PBE+D3(BJ) gives In4Se3S (space group P3m1, #156) an orientationally averaged effective hole mass (harmonic average) of 0.152 m₀, a Hill shear modulus of 14.42 GPa, an E_Hill of 36.81 GPa, an elastic stiffness constant C11 of 64.40 GPa and an elastic stiffness constant C12 of 21.55 GPa.
GGA-PBE predicts that CsCl-type MgLa (-1% equibiaxial strain in (001)) has a calculated energy gap of 0.00 eV. In the lab, unstrained MgLa (Pm-3m) shows a band gap of 0 eV (a metal, no gap).
r²SCAN gives HgZnS2 (space group P6_3mc, #186) (uniaxial strain ε = +1.6% along [11-20]) a lowest optical phonon frequency at Γ (imaginary shown as negative) of 23.47 cm^-1.
GGA-PBEsol gives Sr6CN2Se (space group P4/mmm, #123) an enthalpy of formation of -0.40 eV/atom.
PBE+D4 predicts that In3AlGa2P6 (space group P31m, #157) (+2% equibiaxial strain in (0001)) has an orientationally averaged effective hole mass (harmonic average) of 0.222 m₀.
GGA-PBE predicts that InAl2Sb3 (space group Imm2, #44) has a calculated lowest direct bandgap of 0.595 eV.
revPBE predicts that Pb2SnTiO6 (space group P4mm, #99) has a calculated energy gap of 1.21 eV.
HSE06@PBE predicts that 1T-HfSe2 has a calculated energy gap of 1.04 eV. Experiment gives HfSe2 (P-3m1) a band gap of 1.22 eV (CdI2-type layered hexagonal, single crystal, 300 K, optical absorption).
BLYP gives AgInAsCl (space group P3m1) (+1% biaxial strain in the (0001) plane) a ΔE vs. the undeformed cell of 0.992 meV per atom and a mean in-plane normal stress in the tension-positive convention of 0.600 GPa.
GFN1-xTB (tight binding) gives h-BN (space group P63/mmc) (+3% biaxial strain in the (0001) plane, other dimensions held) an average electron effective mass of 0.74 m₀.
LDA gives GaBNAs (space group Pmm2, #25) an electronic DOS in a window of about ±0.2 eV centered on the Fermi energy of 0.374 states/eV per atom and a mean Fermi speed of 5.595 10⁵ m/s.
GGA-PBEsol predicts that TiSiO4 (space group Cmmm, #65) (under uniaxial strain of +4.5% in the [001] direction, other dimensions fixed) (remark: without LO-TO splitting) has a highest optical phonon frequency at Γ of 807 cm^-1.
r²SCAN predicts that TaVRu2 (space group P4/mmm) (-2.25% biaxial strain in the (001) plane, other dimensions held) has a ⟨d_NN⟩ of 2.578 angstrom, a shortest Ru nearest-neighbour distance of 2.509 angstrom and a distance from Ru to its farthest first-shell neighbor of 2.936 angstrom.
PBE+D3(BJ) predicts that WTaSe3Te (space group P3m1) (-2.4% uniaxial strain along [11-20]) has a strain averaged over the two transverse directions of 0.623 %.
GGA-PBEsol gives IrCu2 (space group I4/mmm) (-0.5% biaxial strain in the (110) plane) (remark: doubtful) a perpendicular strain ε_⊥ along the (110) normal of 0.576 %.
GGA-PBE predicts that Ga5P3As2 (space group R3m, #160) (uniaxial strain ε = -1.5% along [1-100]) has an orientationally averaged effective hole mass (harmonic average) of 0.148 m₀, a ΔE vs. the undeformed cell of 1.945 meV per atom and a uniaxial stress σ (positive in tension) of -1.819 GPa.